Formula & Space group & experiment & Functional & Volume [Å³/atom] \\
\hline
defect chalcopyrite CdAl2S4 & I-4 & volume 22.82 Å³/atom (diffraction) & HSE06 & 23.1 \\
Cs4(N3)3I & Im-3 & - & PBEsol & 24.4 \\
Nb$_5$W & P-3m1, no. 164 & - & r²SCAN & 17.6 \\
BaCdSi & P6$_3$/mmc, no. 194 & - & r²SCAN & 29.9 \\
CuMgAsSe$_4$ & I-4, no. 82 & - & r2SCAN+rVV10 & 23.8 \\
TlPb2SbS4 & Cm & - & r²SCAN & 27.4 \\
Rb6W2MoO12 & Fddd & - & r²SCAN & 21.9 \\
TiAl$_2$ & I4/mmm, no. 139 & TiAl2 (Cmmm): volume 16.09 Å³/atom (diffraction) & r²SCAN & 16.0 \\
Nb2Si & I4/mcm & - & PBE & 16.4 \\
PaO(IO4) & P212121 & - & r²SCAN & 13.8 \\
Sc2RhH2 & I4/mmm & - & r2SCAN+rVV10 & 11.9 \\
ZrTi3As2 & I4mm & - & PBEsol & 16.4 \\